Computed values

According to HSE06, tetragonal Nd$_2$PtO$_4$ [I4/mmm] (remark: 4f levels left out) has a theoretical VBM–CBM gap of 0.92 eV.
According to r²SCANh, triclinic La$_7$ScInAl$_7$O$_{24}$ [P1] has a theoretical VBM–CBM gap of 5.15 eV.
At the r²SCAN level, cubic AuHg [Pm-3m] shows an E$_f$ of 0.11 eV/atom.
According to HSE06, tetragonal Cd$_4$Te$_2$SeS [I-4] has a theoretical direct band gap of 1.55 eV.
At the r²SCAN level, the (100) surface of NaSr5Tl6 [Immm] shows a work function Φ of 3.01 eV.
According to r²SCAN, PbYCuS3 [Pnma] has a theoretical density of 5.79 g/cm3, an energy above the lowest-energy combination of other phases of -17 meV atom⁻¹ and a cohesive energy of 4.59 eV/atom. When PbYCuS3 (orthorhombic) is measured, the density is 5.818 g/cm³ (calculated from X-ray cell).
According to r²SCAN+rVV10, orthorhombic CaZrO$_3$ [Cmcm] has a cell volume per atom of 13.0 Å^3/atom. Experimentally, CaZrO3 (Pm-3m) has a volume of 12.99 Å³/atom (diffraction).
At the r²SCAN level, monoclinic HfTi$_6$Mn$_2$ [C2/m] shows a theoretical VBM–CBM gap of 0.00 eV.